Computed values

Q: What does r2SCAN+U give for U3RbO9 (space group Cmmm)?
A: The cell volume per atom is 18.0 Å^3/atom.

Task: estimate the r2SCAN meta-GGA result for SnNi2Gd2 (space group Cmmm).
Answer: cell volume per atom 20.6 Å^3/atom

Task: estimate the r2SCAN meta-GGA result for BiCoTi (space group F-43m).
Answer: cell volume per atom 17.9 Å^3/atom

Q: What does r2SCAN meta-GGA give for ZnAgRuLa2 (space group P21/m)?
A: The cell volume per atom is 24.3 Å^3/atom.

Task: estimate the r2SCAN meta-GGA result for UCo5 (space group R-3m).
Answer: cell volume per atom 13.1 Å^3/atom
When it is measured, the volume is 13.32 Å³/atom (diffraction).

Task: estimate the r2SCAN+U result for PaCo2Rb3O6 (space group C2/m).
Answer: cell volume per atom 15.2 Å^3/atom

Q: What does r2SCAN meta-GGA give for ScPtCuAu (space group I-4m2)?
A: The cell volume per atom is 15.8 Å^3/atom.

Q: What does r2SCAN+U give for quadruple perovskite Mn4Cu3HoO12?
A: The cell volume per atom is 9.5 Å^3/atom.

Q: What does r2SCAN meta-GGA give for CuMgPdF6 (space group P42nm)?
A: The cell volume per atom is 12.0 Å^3/atom.

Q: What does r2SCAN meta-GGA give for K2Cr3S6 (space group C2/m)?
A: The cell volume per atom is 21.5 Å^3/atom.

Q: What does r2SCAN+U give for GdMo16O44 (space group P1)?
A: The cell volume per atom is 15.7 Å^3/atom.

Q: What does r2SCAN meta-GGA give for HfYB4 (space group P6/mmm)?
A: The cell volume per atom is 10.9 Å^3/atom.

Task: estimate the r2SCAN meta-GGA result for CaSrNBr (space group R3m).
Answer: cell volume per atom 22.4 Å^3/atom

Task: estimate the r2SCAN meta-GGA result for Sr2ScIr4Sn3 (space group P-4m2).
Answer: cell volume per atom 22.1 Å^3/atom

Task: estimate the r2SCAN meta-GGA result for Sc6NiGe2 (space group P-62m).
Answer: cell volume per atom 20.1 Å^3/atom

Task: estimate the r2SCAN meta-GGA result for PaRb2CsO4 (space group C2/m).
Answer: cell volume per atom 21.3 Å^3/atom

Task: estimate the r2SCAN meta-GGA result for Pu3ScK4O12 (space group Im-3m).
Answer: cell volume per atom 14.8 Å^3/atom

Q: What does r2SCAN+rVV10 give for C12H12Cl3NO2 (space group P-1)?
A: The cell volume per atom is 10.3 Å^3/atom.

Task: estimate the r2SCAN meta-GGA result for CuAl (space group Cm).
Answer: cell volume per atom 13.1 Å^3/atom
In the lab, CuAl (C2/m) shows a volume of 14.03 Å³/atom (diffraction).

Task: estimate the r2SCAN meta-GGA result for Tl2Hg2RhO6 (space group C2/m).
Answer: cell volume per atom 16.2 Å^3/atom

Task: estimate the r2SCAN meta-GGA result for Ir5Ni2Y2 (space group R-3m).
Answer: cell volume per atom 16.4 Å^3/atom

Task: estimate the r2SCAN meta-GGA result for SnPdSr (space group Pnma).
Answer: cell volume per atom 24.8 Å^3/atom

Q: What does r2SCAN meta-GGA give for W7Nb (space group P4/mmm)?
A: The cell volume per atom is 16.1 Å^3/atom.

Q: What does r2SCAN meta-GGA give for lutetium dodecaboride (space group Fm-3m)?
A: The cell volume per atom is 7.9 Å^3/atom.